At the r²SCAN level, ScFe3Si2 in Pmmn shows a compression modulus of 140 GPa. According to r²SCAN, La5ZnPb3 in P63/mcm has a compression modulus of 48 GPa. According to r2SCAN+D4, HfGeTe4 in Cmc2_1 has a compression modulus of 26 GPa. At the r²SCAN level, RuN2 in Pnnm shows a compression modulus of 311 GPa. In experiments on it, the bulk modulus is 330 GPa (equation of state). According to r²SCAN, LaCrOTe2 in Pnma has a compression modulus of 60 GPa. According to r²SCAN, LaIrIn2 in Pbcm has a compression modulus of 89 GPa. According to r²SCAN, delta′-Ti2N in I4_1/amd has a compression modulus of 193 GPa. According to r2SCAN+rVV10, HgIn2S4 in Fd-3m has a compression modulus of 76 GPa. According to r2SCAN+rVV10, Pb2SeS in R-3m has a compression modulus of 57 GPa. At the r²SCAN level, FeB in Cmcm shows a compression modulus of 256 GPa. When FeB (Pnma) is measured, the bulk modulus is 248 GPa (powder, X-ray diffraction in a diamond anvil cell to 24 GPa). At the r²SCAN level, B33 ZrPt shows a compression modulus of 178 GPa. According to GGA-PBEsol, ScZr3N in Pm-3m has a compression modulus of 133 GPa. At the r²SCAN level, β-NaFeO2-type LiGaS2 shows a compression modulus of 47 GPa. According to r2SCAN+U, Fe2Ti2O7 in C2/m has a compression modulus of 155 GPa. According to r²SCAN, Y4ZnGa3 in Imm2 has a compression modulus of 70 GPa. At the r²SCAN level, pyrite-type ZnSe2 in Pa-3 shows a compression modulus of 66 GPa. According to r2SCAN+rVV10, Ge3SbTe6 in P2_1/m has a compression modulus of 28 GPa. According to r2SCAN+rVV10, IrSbS in Pca2_1 has a compression modulus of 160 GPa. According to r2SCAN+rVV10, Bi3TeS2 in P-3m1 has a compression modulus of 35 GPa. At the r²SCAN level, Ge5Se6 in C2/m shows a compression modulus of 38 GPa. According to r²SCAN, Li4Sn2H in Cmmm has a compression modulus of 33 GPa. At the r2SCAN+rVV10 level, AgSbSe2 in R-3m shows a compression modulus of 69 GPa. At the r2SCAN+rVV10 level, CdZn3Te4 in P-43m shows a compression modulus of 49 GPa. At the r²SCAN level, NaTaN2 in I-42d shows a compression modulus of 72 GPa. According to r²SCAN, SrMgCr(PO4)2 in P-1 has a compression modulus of 90 GPa. According to r²SCAN, Ho2Ga3Si in P6/mmm has a compression modulus of 92 GPa. According to r²SCAN, CaMn4Al8 in I4/mmm has a compression modulus of 82 GPa. According to r2SCAN+U, brunogeierite (Fe2GeO4) has a compression modulus of 186 GPa. When it is measured, the bulk modulus is 196 GPa. At the r²SCAN level, ordered RhSn0.5Si0.5 in Pmmn shows a compression modulus of 168 GPa. According to r²SCAN, Li2Zn3F8 in C2/m has a compression modulus of 61 GPa. At the r2SCAN+rVV10 level, Ca2PCl in R-3m shows a compression modulus of 41 GPa. At the r²SCAN level, ZnSe shows a compression modulus of 65 GPa. Experiment gives ZnSe (F-43m) a bulk modulus of 61.8 GPa.